Computed values

## YSO (Cmce), (110) surface plane, 7.7 Å thick film
r2SCAN meta-GGA results
valence band maximum below the vacuum level: 4.7 eV

## CaMg6Zn6 (P6/mmm), neutral Mg vacancy (12-fold site), 39-atom cell, from the pure elements
r²SCAN+D3(BJ) results
defect formation energy: 0.7 eV

## Ag8CuIn3 (P3m1), neutral Ag vacancy (site 6 of 8), 48-atom cell
r²SCAN+rVV10+SOC results
remark: doubtful: the cells may differ in a second way, such as a distortion that only some of them made, so their differences needn't come from the stated change
electronic DOS in a window of about ±0.4 eV centered on the Fermi energy: 0.290 states/eV per atom

## Mg2Cd3Se2Te3 (I-4m2), (100) surface plane, 8.9 Å thick film
HSE06 hybrid DFT results
mean NN distance: 2.683 Å
z_max − z_min of the slab's atomic positions: 7.434 Å
closest atom–atom distance: 2.604 Å

## GaAl4PAs4 (Cm), (010) surface plane, 8.0 Å thick film
HSE06 hybrid DFT results
electron affinity χ: 4.0 eV

## wolframite-type scandium niobate (P2/c), substitutional manganese impurity at the scandium site, substitution level 1/4
r2SCAN meta-GGA results
remark: doubtful
computed largest eigenvalue gap in the neighborhood of the Fermi level: 1.047 eV
observed: undoped ScNbO4 (monoclinic wolframite-type, P2/c): band gap = 4.8 eV (powder, UV-vis diffuse reflectance)

## La2Al4Sn3Si (Amm2)
DFT (PBEsol) results
formation energy: -0.3 eV/atom

## TaNb2Ir (P42/mmc)
r²SCAN+D3(BJ) results
electronic DOS in a window of about ±0.4 eV centered on the Fermi energy: 0.625 states/eV per atom

## AuGaSe2 (P42/m), (101) surface plane, 17.6 Å thick film
HSE06 hybrid DFT results
mean NN distance: 2.404 Å
z_max − z_min of the slab's atomic positions: 17.39 Å
closest atom–atom distance: 2.249 Å

## Mg2Cd2S3Te (P3m1), substitutional phosphorus impurity at the tellurium site, substitution level 1/4
HSE06 hybrid DFT results
remark: doubtful
computed largest eigenvalue gap in the neighborhood of the Fermi level: 1.031 eV
net μ_spin per cell: 0.000 μB
maximum site-projected spin moment: 0.000 μB

## IrCo3Ni2 (P3m1), (11-20) surface, 5.1 Å film
HISS results
remark: doubtful: the run may have ended in a false, metastable or unconverged electronic or spin state
maximum site-projected spin moment: 2.225 μB

## KTO (C2/c), (110) surface plane, 7.8 Å thick film
r2SCAN meta-GGA results
computed band gap Eg: 3.9 eV
observed: bulk KTaO3 (cubic perovskite, Pm-3m): band gap = 3.65 eV (77 K, second of two analyses of same data, Faraday effect)

## BaCa3Al8 (P3m1), Sc substituting for Ca (next to 12 Al, 3 Ba and 1 Ca), 1 in 9
PET-OMat-S (machine-learned potential) results
ΔE_sub: 0.1 eV

## Hf2TiSiC4 (P3m1), (11-20) surface plane, 5.1 Å thick film
HISS results
valence band maximum below the vacuum level: 3.3 eV

## Sc6Mn3AlGa2C3 (C2/m)
r2SCAN meta-GGA results
electronic DOS in a window of about ±0.4 eV centered on the Fermi energy: 0.369 states/eV per atom
energy of mixing ΔE_mix (reference states: Sc2MnGaC and Sc2MnAlC, both in space group P4/mmm): -0.592 meV atom⁻¹

## MgPbS2 (R-3m), (11-20) surface plane, 7.8 Å thick film
DFT (PBEsol) results
computed band gap Eg: 1.9 eV